Simulation summary

With LDA, we obtain for Si2TaTi (P4/mmm) (remark: doubtful) a mean Fermi velocity of 4.519 10⁵ m/s.

Calculations on Hf2VB6 (R-3m) with PBEsol yield a formation energy of -0.93 eV/atom.

Calculations on NiAs-type CuSn (P63/mmc) with PBE+SOC (remark: doubtful) yield a mean Fermi velocity of 8.946 10⁵ m/s.

Calculations on C2TaW (Imm2) with SevenNet-0 (machine-learned potential) yield a volume of 11.1 Å³/atom.

Calculations on hcp Re (P63/mmc) (at 8 GPa) with PBE yield a volume of 14.6 Å³/atom. When Re (P63/mmc) at ambient pressure is measured, the volume is 14.71 Å³/atom (diffraction).

Calculations on C2Cs2Pd (P-3m1) with HSE06@PBE yield a calculated band gap of 2.64 eV.

Calculations on VZn3 (Pm-3m) (at 4 gigapascals) with PBEsol yield a density of states within about 0.2 eV of the Fermi level of 0.461 states/eV per atom, a mean Fermi velocity of 3.810 10⁵ m/s, a shear modulus (Hill average) of 81.93 GPa, a Young's modulus (Hill average) of 208.7 GPa, an elastic constant C11 of 225.8 GPa and an elastic constant C12 of 117.8 GPa.

Calculations on Sb2SrZn2 (P-3m1) with PBEsol yield a lattice constant a of 4.484 Å, a lattice constant c of 7.609 Å, a density of 5.789 g/cm³ and a mean distance to the nearest neighbour of 2.811 Å. As measured, it has a = 4.503, c = 7.721 Å (polycrystal).